First-principles data

[DFT-r2SCAN] zinc-blende GaSb (F-43m), +2% biaxial strain in the (001) plane, other dimensions held (remark: doubtful: the gap is so narrow that the bands may be crossed or inverted): calculated band gap = 0.04 eV [measured: unstrained GaSb (zinc blende, F-43m): band gap = 0.72 eV (300 K, optical absorption)]
[DFT-PBEsol] orthorhombic calcium bismuth oxide (Ca₄Bi₆O₁₃) (Amm2, #38) (remark: doubtful): effective mass of electrons = 0.41 m₀